{"formula": "Sr2CuSb", "sg": "Fm-3m", "xc": "WC", "remark": "doubtful: the gap is so narrow that the bands may be inverted", "hole mass (harmonic mean over directions) [m_e]": 0.127}
{"formula": "rhombohedral BiInRbH", "sg": "#160", "xc": "HSE", "energy of formation [eV/atom]": -0.28}
{"formula": "BaPbScNbO6", "sg": "R3", "xc": "HSE", "remark": "doubtful", "volume [Å³/atom]": 13.8}
{"formula": "cubic TiSnBr6", "sg": "#225", "xc": "r²SCAN", "energy of formation [eV/atom]": -1.14}
{"formula": "MoMnIrGe", "sg": "F-43m", "case": "-1% uniaxial strain along [001]", "xc": "LDA", "volume [Å³/atom]": 13.3}
{"formula": "trigonal Pt7Ru2", "sg": "#162", "xc": "HSE", "volume [Å³/atom]": 14.7}
{"formula": "rhombohedral P13C2", "sg": "#166", "xc": "HSE", "density of states within about 0.4 eV of the Fermi level [states/eV per atom]": 0.322}
{"formula": "trigonal Mo2SSe2Te", "sg": "#156", "xc": "GW (G0W0@HSE06)", "computed band gap [eV]": 1.10}
{"formula": "hexagonal Mo2WTe6", "sg": "#187", "xc": "r²SCAN", "remark": "doubtful: it includes the strain energy of another functional's geometry", "energy of formation [eV/atom]": -0.25}
{"formula": "trigonal GaLaN2", "sg": "#152", "xc": "OFR2", "mean electron mass [m_e]": 0.83}
{"formula": "tetragonal Zn4SSe2Te", "sg": "#115", "xc": "GGA-PBEsol", "mean electron mass [m_e]": 0.10}
{"formula": "tetragonal Ru5MnSi4", "sg": "#123", "xc": "r²SCAN", "remark": "not the ground state", "net moment [μB/atom]": 0.38}
{"formula": "monoclinic Mo4ZrHfO16", "sg": "#5", "case": "pressure: 5 GPa", "xc": "r²SCAN", "longest distance from Hf to its first shell of neighbours [Å]": 2.236, "change in volume [%]": -4.563}
{"formula": "tetragonal AlNi4", "sg": "#87", "xc": "AM05", "remark": "doubtful: it includes the strain energy of another functional's geometry", "energy of formation [eV/atom]": -0.33}
{"formula": "tetragonal InCu2Sc2", "sg": "#127", "xc": "LAK", "volume [Å³/atom]": 18.8}
{"formula": "tetragonal Co8Fe2WNb", "sg": "#115", "case": "(100) plane strained biaxially by +0.75%", "xc": "r²SCAN", "computed band gap [eV]": 0.00}
{"formula": "tetragonal Ir9CrV2", "sg": "#123", "xc": "GGA-PBEsol", "net moment [μB/atom]": 0.11}
{"formula": "CuInSnTe4", "sg": "I-4", "xc": "LDA", "computed band gap [eV]": 0.33}
{"formula": "cubic Pt3V", "sg": "#221", "case": "(001) plane strained biaxially by +1%", "xc": "r2SCAN-L", "density of states within about 0.2 eV of the Fermi level [states/eV per atom]": 1.085, "spin polarisation near the Fermi level [%]": 66.70, "largest spin moment on one atom [μB]": 1.559, "energy relative to the unstrained cell [meV/atom]": 2.016, "mean in-plane stress, positive in tension [GPa]": 3.010, "experiment": "unstrained Pt3V (phase not stated): ordered moment = 1 μB (for V, 1.7 K, atomically ordered)"}
{"formula": "orthorhombic TiGeO4", "sg": "#65", "xc": "SevenNet-0 (machine-learned potential)", "energy of formation [eV/atom]": -2.36}
{"formula": "orthorhombic BiLu5Te4", "sg": "#71", "case": "at the lattice parameters of Lu5BiSe4", "xc": "GGA-PBEsol", "remark": "doubtful", "density of states within about 0.2 eV of the Fermi level [states/eV per atom]": 0.382}
{"formula": "cubic AgIr7", "sg": "#225", "xc": "RPA@r2SCAN", "energy of formation [eV/atom]": 0.21}
{"formula": "hexagonal CrCuS2", "sg": "#194", "xc": "HSE", "computed band gap [eV]": 1.80, "experiment": "CrCuS2 (R3m): band gap = 0.83 eV (nanostructure, UV-vis-NIR absorption)"}
{"formula": "C5H12O4", "sg": "I-4", "case": "at 2 GPa", "xc": "HSE06+D3", "computed smallest direct gap [eV]": 7.049, "hole mass (harmonic mean over directions) [m_e]": 2.369}
{"formula": "Co2Pt4Ni3", "sg": "C2/m", "xc": "BEEF-vdW", "density of states within about 0.2 eV of the Fermi level [states/eV per atom]": 1.084, "spin polarisation near the Fermi level [%]": -59.40, "largest spin moment on one atom [μB]": 1.908}
{"formula": "monoclinic C6I6", "sg": "#14", "case": "(001) plane strained biaxially by -0.75%", "xc": "r2SCAN+D3(BJ)-ATM", "volume [Å³/atom]": 25.4, "experiment": "unstrained C6I6 (P21/c): volume = 25.07 Å³/atom (100 K, diffraction)"}
{"formula": "monoclinic C3H5ClN2S", "sg": "#14", "xc": "MACE-MPA-0+D3(BJ) (machine-learned potential)", "remark": "doubtful: it relaxed to a cell whose proportions differ from the given one's by over 8%", "volume [Å³/atom]": 12.8}
{"formula": "Nb2NiAl3", "sg": "R-3m", "xc": "r²SCAN", "energy of formation [eV/atom]": -0.57}
{"formula": "tetragonal Ta2Se", "sg": "#129", "xc": "r2SCAN+D3(BJ)", "volume [Å³/atom]": 18.7, "experiment": "volume = 18.67 Å³/atom (diffraction)"}
{"formula": "cubic ZnCoBa2Se6", "sg": "#225", "xc": "r²SCAN", "remark": "doubtful", "density of states within about 0.2 eV of the Fermi level [states/eV per atom]": 1.123}
{"formula": "cubic VCaO3", "case": "at the lattice parameters of SrVO3", "xc": "SCAN", "computed band gap [eV]": 0.00}
{"formula": "W3Ga", "sg": "Pm-3n", "xc": "MACE-MPA-0 (machine-learned potential)", "volume [Å³/atom]": 15.6}